With GGA-PBEsol, we obtain for Ca$_2$NiN$_2$ (C2/m) (uniaxial strain ∥ [010]: -1%) a volume of 15 Å³/atom. Measurements on unstrained Ca2NiN2 (I4/mmm) find a volume of 15.56 Å³/atom (297 K, diffraction). With HSE, we obtain for Ni$_2$AgCuSn$_4$ (P-3m1) a volume of 19 Å³/atom. With PET-OMat-S (machine-learned potential), we obtain for IrRh$_3$ (Pm-3m) a volume of 14 Å³/atom. With GGA-PBEsol, we obtain for Ir$_5$Ni$_3$ (I-4m2) ((001)-plane biaxial strain: -2.4%) a volume of 13 Å³/atom. Calculations on Ti$_4$InPbN$_2$ (P-6m2) ((0001)-plane biaxial strain: -1.2%) with GGA-PBEsol yield a volume of 14 Å³/atom. With SevenNet-l3i5 (machine-learned potential), we obtain for Sc$_2$MnAlO$_6$ (R3) a volume of 11 Å³/atom. Calculations on LuCoIr4 (Cmmm) (at 10 GPa) with PET-OMat-S (machine-learned potential) yield a volume of 16 Å³/atom. With PET-OMAD-S (machine-learned potential), we obtain for AuCuS (Cmcm) a volume of 18 Å³/atom. With r²SCAN, we obtain for CdHgBeTe$_3$ (I4mm) (under 1 GPa pressure) a volume of 25 Å³/atom. Calculations on CaAgBi (P6$_3$mc) (under 2 GPa pressure) with GGA-PBEsol yield a volume of 25 Å³/atom. Calculations on Ag2HfSe3 (C2/m) (at 2 GPa) with GGA-PBEsol yield a volume of 22 Å³/atom. With SevenNet-l3i5 (machine-learned potential), we obtain for scheelite-type lead tungstate a volume of 16 Å³/atom. In the lab, it shows a volume of 14.89 Å³/atom (diffraction).